GGA-PBE gives Be₆FeMn₂Ni₂₀ in Fm3̄m, #225 a ΔH_f of -0.11 eV atom⁻¹. GGA-PBE gives CoNi₂Si₆ in P3̄m1, #164 (remark: doubtful: it includes the strain energy of another functional's geometry) a ΔH_f of -0.37 eV atom⁻¹. PBE+D3(BJ) gives Bi8Te9 in R-3m a ΔH_f of -0.21 eV atom⁻¹. Experimentally, Bi8Te9 (R-3m) has a formation enthalpy of -286.9 kJ/mol (powder, 298 K, EMF of concentration cells). GGA-PBE predicts that Pb2ScTaS6 in C2/m has a ΔH_f of -0.94 eV atom⁻¹.